Calculated properties

monoclinic S₂Sc₆Se₂Te₅ (space group C2/m) by r2SCAN+D3(BJ) → hole mass (harmonic mean over directions) 0.323 m_e
monoclinic AuNi₄ (space group C2/m) by PBEsol+SOC → net magnetic moment 0.5 μB/atom
BaHBrCl (space group Pm), at 2 GPa by DFT (PBEsol) (remark: without LO-TO splitting) → highest zone-center phonon frequency 4124 cm-1
orthorhombic GeNiPtSi (space group Pmc2₁) by r2SCAN meta-GGA → electron-phonon coupling constant λ 0.265, electrons' mean free path at 300 K 10.58 nm
rhombohedral AgCs₃K₂Sb₂ (space group R-3m), (0001)-plane biaxial strain: -3% by OFR2 → energy relative to the unstrained cell 10.29 meV/atom, mean in-plane stress, positive in tension -1.435 GPa
tetragonal GeHf₂ (space group I4/mcm), +1.5% [001]/[110] shear strain by PET-OMAD-S (machine-learned potential) → lowest optical phonon at the zone centre (negative if imaginary) 80.97 cm⁻¹
triclinic AgF₆Ti (space group P-1), (001)-plane biaxial strain: +1% by MACE-MPA-0 (machine-learned potential) → energy relative to the unstrained cell 0.180 meV/atom, mean in-plane stress, positive in tension 0.167 GPa
monoclinic S₂Sb₃ScSe₂Te₂ (space group Cm) by DFT-LDA (remark: doubtful) → hole mass (harmonic mean over directions) 1.038 m_e
InCdGaF6 (space group P312), +2.4% biaxial strain in the (0001) plane by r2SCAN meta-GGA → volume 17 Å³/atom
trigonal C₄CrHfSi₂ (space group P3m1) by HSE06 hybrid DFT (remark: without LO-TO splitting) → highest zone-center phonon frequency 818 cm-1
trigonal As₆Ga₅In (space group P31m) by HSE06 hybrid DFT (remark: doubtful: it includes the strain energy of another functional's geometry) → energy of mixing from InAs and GaAs in the P63mc structure 8.370 meV/atom
wolframite-type scandium niobate (space group P2/c), -1% strain applied along the [001] axis by HSE06 hybrid DFT → volume 12 Å³/atom
orthorhombic zirconium germanate (space group Cmmm) by DFT (PBEsol) → static dielectric constant 25
rhombohedral CsSbSe₂ (space group R3m) by SCAN (remark: doubtful: it includes the strain energy of another functional's geometry) → formation energy -0.7 eV/atom
orthorhombic ordered HgSe₀.₇₅S₀.₂₅ (space group Amm2), at 3 GPa by HSEsol → calculated smallest direct gap 0.151 eV
tetragonal ordered Ga₀.₂Al₀.₈P (space group I-4) by PET-OMAD-S+D3(BJ) (machine-learned potential) → volume 20 Å³/atom
CdPbS2 (space group R3m) by r2SCAN meta-GGA → lowest optical phonon at the zone centre (negative if imaginary) -26.61 cm⁻¹
Ba2SrNa (space group Pmmm), on the lattice of Ba2SrCa by DFT-LDA → density of states within about 0.2 eV of the Fermi level 1.157 states/eV per atom, mean Fermi velocity 2.884 10⁵ m/s
cubic Au₇V (space group Fm-3m), keeping the VRh₇ lattice by HSE06 hybrid DFT → net magnetic moment 0.4 μB/atom
tetragonal Ta₂Zr₅ (space group I4/mmm) by DFT (PBEsol) → formation energy 0.1 eV/atom
B6NP5 (space group Pmm2) by GFN1-xTB (tight binding) → shear modulus (Hill average) 108.8 GPa, Young's modulus (Hill average) 272.3 GPa, Poisson's ratio (Hill average) 0.252, Vickers hardness (empirical estimate) 16.43 GPa, longitudinal speed of sound in a polycrystal 10.50 km/s, transverse speed of sound in a polycrystal 6.049 km/s
trigonal S₂Se₄Zr₃ (space group P-3m1), under biaxial strain of +2% in the (0001) plane, other dimensions fixed by rVV10 (remark: without LO-TO splitting) → highest zone-center phonon frequency 290 cm-1
rhombohedral ordered KTa₀.₅Nb₀.₅O₃ (space group R3) by DFT (PBEsol) → static dielectric constant 11; vs measured: KTa0.5Nb0.5O3 (alloy): static permittivity 290 (at 12.5 GHz, 350 nm film on R-plane sapphire, resonant cavity)
MgZnO2 (space group I41/amd) by HSE06 hybrid DFT → calculated band gap 3.7 eV; vs measured: Mg0.5Zn0.5O (alloy): band gap 4.5 eV (film, metastable solid solution)
cubic mercury telluride (space group F-43m), +1% strain applied along the [111] axis by DFT (PBEsol) → volume 35 Å³/atom; vs measured: unstrained HgTe (F-43m): volume 33.85 Å³/atom (diffraction)
rhombohedral ordered CoPSe₀.₂₅S₀.₇₅ (space group R3), (10-10)-plane biaxial strain: -1.2% by DFT (PBEsol) → static dielectric constant 27
tetragonal Co₃Fe₂Mn (space group P4/mmm), (110)-plane biaxial strain: -2.4% by r2SCAN meta-GGA → lattice constant a 2.827 Å, lattice constant c 8.350 Å, density 8.552 g/cm³, mean distance to the nearest neighbour 2.388 Å, shortest distance from Co to its first shell of neighbours 2.370 Å, longest distance from Co to its first shell of neighbours 2.906 Å
trigonal GeS₃Se₃Zr₂ (space group P3m1) by vdW-DF2 → volume 26 Å³/atom
triclinic GaInS₃TeZn (space group P1) by r2SCAN meta-GGA → volume 25 Å³/atom
rock-salt HfN (space group Fm-3m), -1.2% uniaxial strain along [111] by HISS+SOC → volume 11 Å³/atom; vs measured: unstrained HfN (Fm-3m): volume 11.53 Å³/atom (diffraction)
In2AlGaTe4 (space group P1) by r2SCAN meta-GGA (remark: without LO-TO splitting) → highest zone-center phonon frequency 318 cm-1
cubic TiS2 (space group Fd-3m) by r2SCAN meta-GGA → longitudinal speed of sound in a polycrystal 5.632 km/s, transverse speed of sound in a polycrystal 3.296 km/s, elastic Debye temperature 403.2 K; vs measured: TiS2 (P-3m1): Debye temperature 234 K (powder, calorimetric, from T^3 term, counting one atom per formula unit, low-temperature heat capacity)